According to Hartree-Fock+SOC, Ga3Os (P42/mnm) (+2.4% biaxial strain in the (001) plane, other dimensions held) has a calculated VBM–CBM gap of 5.7 eV.
According to r²SCAN+D3(BJ), Ag2Al3Pd2 (Imm2) has a calculated VBM–CBM gap of 0.0 eV.
At the HSE06 level, GaBAs2 (R3m) shows a calculated VBM–CBM gap of 1.0 eV.
According to M06-SX, Al2C2Ca (P-3m1) (at 2 GPa) has a calculated VBM–CBM gap of 1.7 eV.
At the PBEsol level, RbH (R3m) (on the lattice of CsH) shows a calculated VBM–CBM gap of 2.7 eV. Experiment gives unstrained RbH (Fm-3m) a band gap of 4.91 eV (powder, optical transmission).
According to HSE06, C2InNb4Si (P-6m2) has a calculated VBM–CBM gap of 0.0 eV.
At the MN12-SX level, Sc2SiGeO7 (Cm) (-0.75% biaxial strain in the (001) plane) shows a calculated VBM–CBM gap of 6.7 eV.
According to OFR2, Cu4ZnZr (F-43m) (on the lattice of ZrAuCu4) has a calculated VBM–CBM gap of 0.0 eV.
According to HSE06, HfZrSn (I4mm) (on the lattice of HfNbSn) has a calculated VBM–CBM gap of 0.0 eV.
At the LDA level, Zr2NbTaN4 (Pmm2) shows a calculated VBM–CBM gap of 0.0 eV.
According to HSE06, K2Zn2STe2 (C2/m) has a calculated VBM–CBM gap of 2.4 eV.
According to HSE06, F6NiSr (R-3m) (at 8 GPa) has a calculated VBM–CBM gap of 4.1 eV.